We ran PBEsol on Ag₇Cu (space group C2/m) and found that its volume per atom is 16.0 Å³ per atom.
Experiment gives Pt3Ag (Pm-3m) a volume of 14.83 Å³/atom (diffraction). We ran OFR2 on L12 Pt₃Ag and found that its volume per atom is 15.4 Å³ per atom.